First-principles data

MgSiN2 (R3m)
functional: SevenNet-0 (machine-learned potential)
remark: without LO-TO splitting
highest zone-center phonon frequency: 1069 cm⁻¹
experiment: MgSiN2 (wurtzite-derived orthorhombic, Pna21): highest zone-centre phonon 1026 cm⁻¹ (powder, Raman)

ScAsSe2Te, 2D sheet, with the lattice vectors of ScSbSe2Te
functional: HSE06
remark: doubtful: the step to a band edge, which was taken from another method's bands, may not hold here
calculated band gap: 1.57 eV

TiGeO4 (Cmmm)
functional: SevenNet-0 (machine-learned potential)
volume: 10.3 Å³ per atom

ordered Ge0.3125Si0.6875 (Pm), (001)-plane biaxial strain: +0.5%
functional: GLLB-SC
mean electron effective mass: 0.27 electron masses

Sc3In2GaN6 (C2/m)
functional: LDA
calculated band gap: 0.50 eV

Nb2WO6 (P4_2/mnm)
functional: r2SCAN
volume: 11.6 Å³ per atom

CsRbSnF6 (P3m1), (10-10)-plane biaxial strain: +2%
functional: PBEsol
remark: doubtful
hole mass (harmonic mean over directions): 6.155 m_e

K2Na2OI2 (I4/mmm)
functional: SevenNet-l3i5 (machine-learned potential)
volume: 32.4 Å³ per atom

SnSi2Ge3 (P3m1), uniaxial strain ∥ [1-100]: +1.6%
functional: PBEsol
mean transverse strain: -0.354 %

Co2Ni3Si10 (R-3m), uniaxial strain ∥ [0001]: +1%
functional: PBEsol
volume: 12.8 Å³ per atom

La2TiGaO6 (P4/mmm)
functional: r²SCAN+D3(BJ)-ATM
density of states at the Fermi level: 0.271 states/eV per atom
largest spin moment on one atom: 0.411 μB

Sr2ZrTiO6 (Pmm2)
functional: r2SCAN
calculated band gap: 2.95 eV

TaGe (F-43m)
functional: PBE
volume: 25.1 Å³ per atom

L10 NiFe (P4/mmm)
functional: PBE
formation energy: -0.06 eV per atom

C54 TiSi2 (Fddd), at 9 GPa
functional: r2SCAN
longest distance from Si to its first shell of neighbours: 2.735 Å
change in volume: -5.315 %

AgPb (Pm-3m)
functional: r2SCAN
remark: without LO-TO splitting
highest zone-center phonon frequency: 71 cm⁻¹